Calculated properties

mBJ gives wolframite indium orthotantalate a hole conductivity effective mass (directional harmonic mean) of 2.371 m_e.
RPBE predicts that rock-salt ScS in Fm-3m (+3% biaxial strain in the (111) plane) has a basal-plane ρλ of 9.407 10⁻¹⁶ Ω m², an out-of-plane (c-axis) ρλ product of 9.446 10⁻¹⁶ Ω m², a strain energy per atom of 13.08 meV per atom and an average in-plane normal stress (+ tensile, − compressive) of 3.840 GPa.
GFN1-xTB (tight binding) gives diamond cubic Si in Fd-3m a cell volume per atom of 22.0 Å³ per atom. Experimentally, it has a volume of 20.02 Å³/atom (diffraction).
DFT (PBEsol) gives Mo5 Pt2 Ta1 in P-4m2 a ΔEf of -0.19 eV per atom.
PBEsol+SOC gives LiI in Pm-3m (remark: doubtful: it includes the strain energy of another functional's geometry) an E − E_rocksalt of 268.2 meV per atom.
DFT (PBEsol) gives CsCl-type MgRh in Pm-3m a cell length a of 3.082 angstrom, a theoretical density of 7.216 g cm⁻³, a mean nearest-neighbor separation of 2.669 angstrom and a mean interatomic distance between rhodium and its 8 nearest neighbouring atoms of 2.669 angstrom. Experimentally, it has a = 3.099 Å (diffraction).
SevenNet-l3i5 (machine-learned potential) gives WSi in Pm-3m a ΔEf of 0.00 eV per atom.
DFT (PBEsol) gives TaIrCo2 in P4/mmm a ΔEf of -0.42 eV per atom.
PBEsol on HSE06 bands + SOC gives AlBN2 in R3m an orientation-averaged electron mobility at 300 K of 247.8 cm²/Vs, an electron mobility perpendicular to the c axis at 300 K of 215.7 cm²/Vs, an electron mobility parallel to c at 300 K of 312.1 cm²/Vs, a directionally averaged electron mobility in the plane of the applied strain at T = 300 K of 215.7 cm²/Vs and an electron mobility perpendicular to the strained plane at 300 K of 312.1 cm²/Vs.
DFT-LDA gives AlB2-type scandium diboride (+1.5% [11-20]/[1-100] shear strain) a density of electronic states g(E) within roughly 0.2 eV on either side of the Fermi level of 0.305 states/eV per atom, a Fermi velocity averaged over the Fermi surface of 6.040 10⁵ m/s, a strain energy per atom of 1.624 meV per atom and a shear stress τ of 3.641 GPa.
DFT (PBEsol) predicts that ordered CdS0.5Te0.5 in R3m has a theoretical density of 5.449 g cm⁻³, a mean nearest-neighbor separation of 2.599 angstrom, a cell length a of 4.352 angstrom, a unit cell dimension c of 21.43 angstrom and an average distance from the Cd site to its 4 nearest neighbors of 2.676 angstrom.
r2SCAN meta-GGA gives TiNi2Pt in Fm-3m a cell volume per atom of 12.8 Å³ per atom.